Simulation summary

Formula & Space group & System & Functional & Remark & Result & experiment \\
\hline
Mg4Sn2S3Te3 & P3m1 & - & B1WC & - & computed band gap 0.63 eV & - \\
Li3Zn & Fm-3m & - & hybrid DFT (HSE06) & - & density of states N(E) averaged over approximately E_F ± 0.2 eV 0.381 states/eV per atom; mean magnitude of the group velocity on the Fermi surface 8.874 10⁵ m/s & - \\
tetragonal Al₈Ga₄PtCoY₂ & I4/mmm & - & DFT (PBEsol) & - & computed band gap 0.00 eV & - \\
InGa2B2Bi5 & R3m & - & DFT (PBEsol) & - & formation energy per atom 0.50 eV atom⁻¹ & - \\
monoclinic C₂H₈CdN₂O₄Te₂ & P2₁/c & P = 8 GPa & DFT (r2SCAN) & - & computed band gap 2.36 eV & - \\
BaSrSTe & R3m & - & hybrid DFT (HSE06) & - & conduction-band effective mass 0.39 m₀ & - \\
AgZnGaSe3 & Cm & +0.5% uniaxial strain along [010] & hybrid DFT (HSE06) & - & maximum distance from Se to its first-shell neighbors 2.662 Å; average strain perpendicular to the loading direction -0.147 % & - \\
tetragonal ZnSeO₄ & I4₁/a & uniaxial [100] strain of +1.5% & r2SCAN+D3(BJ) & doubtful: two programs disagree under rev-vdW-DF2 & lattice constant c 13.31 Å & - \\
monoclinic SnAu₆Sr₂ & C2/m & - & DFT (r2SCAN) & - & formation energy per atom -0.56 eV atom⁻¹ & - \\
orthorhombic Ir₂Au₃PtFe₂ & Pmmm & +1.6% equibiaxial strain in (010) & MACE-MPA-0 (machine-learned potential) & - & volume per atom 15.6 Å³/atom & - \\
cubic Cu₄TiMg & F-43m & - & PBEsol+DMFT & - & maximum dynamically screened moment of a d shell in the paramagnetic state 0.442 Bohr magnetons; largest instantaneous d-shell moment m_inst 1.801 Bohr magnetons; QP mass enhancement 1.262 & - \\
C3H7NO2 & P-1 & - & HSE06+D3 & doubtful: two programs disagree under rVV10 & volume per atom 9.0 Å³/atom & volume = 9.91 Å³/atom (diffraction) \\